PBEsol gives Ta2Ni (Fmmm, orthorhombic) (remark: without LO-TO splitting) an ω_max(Γ) of 228 cm-1.

PBEsol predicts that TiCoPtGa (I-4m2) (at 4 GPa) (remark: without LO-TO splitting) has an ω_max(Γ) of 296 cm-1.

PET-OMat-S (machine-learned potential) gives In2B3P4As (R3m) (remark: without LO-TO splitting) an ω_max(Γ) of 774 cm-1.

PET-OMat-S (machine-learned potential) predicts that Ca4NBiTe (Cmcm, orthorhombic) (remark: without LO-TO splitting) has an ω_max(Γ) of 426 cm-1.

PET-OMat-S (machine-learned potential) predicts that Sn2AsS (R-3m, rhombohedral) (remark: without LO-TO splitting) has an ω_max(Γ) of 158 cm-1.

SevenNet-l3i5 (machine-learned potential) predicts that InTaSe4 (P2/c, monoclinic) (remark: without LO-TO splitting) has an ω_max(Γ) of 220 cm-1.

Experiment gives unstrained CdTe (F-43m) a highest zone-centre phonon of 141 cm⁻¹ (Raman scattering). LDA predicts that wurtzite cadmium(II) telluride (P63mc, hexagonal) (under +1.5% shear between [11-20] and [1-100]) (remark: without LO-TO splitting) has an ω_max(Γ) of 159 cm-1.

PET-MAD-S 1.6 (machine-learned potential) gives Cs2NaLiSe2 (P-4m2, tetragonal) (remark: without LO-TO splitting) an ω_max(Γ) of 273 cm-1.

r²SCAN gives Sr3GeO5 (P-43m, cubic) (remark: without LO-TO splitting) an ω_max(Γ) of 767 cm-1.

PBEsol predicts that Ta2VGeSi5 (C2, monoclinic) (remark: without LO-TO splitting) has an ω_max(Γ) of 404 cm-1.

PET-OMAD-S (machine-learned potential) gives Hf2GaN (P63/mmc, hexagonal) (remark: without LO-TO splitting) an ω_max(Γ) of 535 cm-1.

When PtO2 (α, P-3m1) is measured, the highest zone-centre phonon is 560 cm⁻¹ (Eg, highest of Raman-active modes only, Raman scattering). HSE06 gives beta-PtO2 (Pnnm) (remark: without LO-TO splitting) an ω_max(Γ) of 779 cm-1.